| crystal | space group | case | functional | remark | result | expt. |
|---|---|---|---|---|---|---|
| Ca2FeOsO6 | Cm | - | r2SCAN+U | - | crystal density 6.13 g/cm³ | - |
| Sr3Mg2CdZn3Sb6 | Pnma | (0 0 1) surface | r2SCAN | - | γ_surf 0.5 J/m² | - |
| SrGa2O4 | C2 | - | HSE06 | - | calculated band-gap energy 4.7 eV | SrGa2O4 (phase not stated): optical gap 4.7 eV (optical absorption) |
| KIr2As2 | I4/mmm | - | r2SCAN | - | electrical resistivity due to phonon scattering at room temperature in the direction of highest conductivity, calculated with r²SCAN 21.83 μΩ-cm; resistivity anisotropy ρ_max/ρ_min (r2SCAN) 5.82; phonon-limited resistivity at 77 K from the Ziman formula (r2SCAN) 5.45 μΩ-cm; temperature coefficient of the phonon-limited resistivity at room temperature in r2SCAN 0.354 % per K; τ_Drude(300 K) 13.8 fs; Drude plasma frequency calculated with r2SCAN 3.43 eV | - |
| Li2CaN | P3m1 | spin-orbit: if heavy | r2SCAN | - | electrical resistivity of a square nanowire 8 nm wide at room temperature (r2SCAN, with any SOC correction) 33.5 μΩ-cm; density × phonon-limited electrical resistivity at room temperature 44.5 μΩ cm g/cm³ | - |
| GaMoO3 | P6_3/mmc | - | r2SCAN+U | - | bulk modulus 211 GPa | - |
| CuAlS2 | P-42c | - | r2SCAN | - | atomic volume 18 Å^3/atom | CuAlS2 (I-42d): volume 18.38 Å³/atom (diffraction) |
| wurtzite BAs | P6_3mc | - | HSEsol | without LO-TO splitting | maximum zone-center phonon frequency (no LO-TO splitting) 733 cm⁻¹ | BAs (zinc blende, F-43m): highest zone-centre phonon 698 cm⁻¹ (single crystal, 294 K, Raman spectroscopy) |
| AgZn2Al | R-3m | - | PBEsol | - | crystal density 7.21 g/cm³; ΔE vs. competing phases 39 meV per atom; density of states at the Fermi level 0.27 per eV per atom | - |
| BaTiOF4 | Cc | - | r2SCANh | - | magnetization M 0.0 μB/atom | - |
| BiCdO3 | R3 | wavelength: 430, thickness: 400, diameter: 20, bias: 0.8, gap: HSE06, bands: semilocal | AMSET (on r2SCAN's bands) | - | photodiode electron mobility μn 6.4 cm²/(V s); mobility μp of holes in the photodiode material 3.3 cm²/(V s) | - |
| LaY3Rh3PtSbTe3 | Amm2 | temperature: 600, bands: hse06, carriers: holes, doping: 19 | perturbation theory (r2SCAN) | - | ion-clamped dielectric constant passed to AMSET 16.8 | - |
| Cd17Ge2Te17 | Pmm2 | - | r2SCAN+rVV10 | - | formation energy per atom -0.4 eV/atom | - |
| Pb2Ce2N2Se3 | R-3m | - | HSE06 | - | calculated direct band gap 1.12 eV | - |
| Ca2TiNbO6 | P2_1/c | - | G₀W₀@r2SCAN | - | G0W0 band narrowing at the Fermi level (r2SCAN starting point) 11 %; occupied band width W_occ (G0W0 starting from r²SCAN) 0.51 eV; Fermi-level renormalisation factor Z from single-shot GW on r²SCAN 0.56 | - |
| Na2Nd3Te2Se3 | R3m | wavelength: 633, thickness: 10 | r2SCAN | - | lowest of the three principal plasma energies 0.17 eV; principal plasma energy ratio ħω_p,mid/ħω_p,max 1; R(633 nm) 18 %; LSPR quality factor −ε′/ε″ (λ = 633 nm) 0.00; L* value 53; CIE a* -1 | - |
| KTl5O3 | P31m | - | r2SCAN | - | shear modulus 11 GPa; Young's modulus of elasticity 27 GPa | - |
| AlSi8S | P-3m1 | - | HSE06+D3 | - | ΔE vs. competing phases 25 meV per atom | - |
| Chevrel-phase MgMo3Se4 | P-1 | - | r2SCAN | - | crystal density 6.24 g/cm³; ΔE vs. competing phases -2 meV per atom; cohesive energy 4.38 eV/atom | - |
| Cs8TlPb6BiO12 | R3 | temperature: 300 | r2SCAN | - | r2SCAN BTE lattice thermal conductivity along c at room temperature 0.65 W/(m K) | - |
| Hg2Zn3Se3 | Pmm2 | gap: HSE06 | Meep, on r2SCAN+rVV10 | - | mask's best-focus shift between two pitches 5.9 nm; dense-line contrast of the mask 95.3 % | - |
| BaScSb | P4/nmm | - | r2SCAN+rVV10 | - | shear modulus 21 GPa; Young's modulus of elasticity 53 GPa | - |
| WMoN4 | P-6m2 | - | r2SCAN | - | crystal density 9.81 g/cm³; ΔE vs. competing phases 71 meV per atom; cohesive energy 5.84 eV/atom | - |
| Sr2Cu3Zn8Al6 | R-3m | - | r2SCAN | - | room-temperature resistivity 19 μΩ-cm | - |
| BeGaBO4 | R3 | temperature: 300 | r2SCAN | - | r2SCAN BTE lattice thermal conductivity along c at room temperature 28.71 W/(m K) | - |
| CuNiSe4 | P2_1/c | - | r2SCAN | - | highest magnetic moment on any atom 1.11 μB; μ_0M_s 0.00 T; absolute DOS spin polarization at EF 0.00 %; lowest energy among non-FM spin configurations, referenced to FM -30.8 meV per magnetic atom | - |
| OsB | P-6m2 | - | r2SCAN | - | bulk modulus 374 GPa | bulk modulus 431 GPa (powder) |
| WMo2Tc3Al | P4/mmm | - | r2SCAN | - | formation energy per atom -0.2 eV/atom | - |
| NbNF | I4_1md | - | r2SCAN | - | crystal density 4.78 g/cm³; ΔE vs. competing phases 406 meV per atom; cohesive energy 5.72 eV/atom | - |
| clinometaborite (HBO2) | - | (1 1 2) surface | r2SCAN | - | γ_surf 0.3 J/m² | - |
| GeSe | P6_3mc | - | r2SCAN+rVV10 | - | magnetization M 0.0 μB/atom | - |
| LuTa7O19 | P-6c2 | - | r2SCAN | - | phonon mean free path at 50% cumulative lattice thermal conductivity at room temperature (BTE, r2SCAN) 5.6 nm; fractional four-phonon contribution to the inverse lifetime of heat-carrying phonons at room temperature from Boltzmann transport theory at the r2SCAN level 14.6 % | - |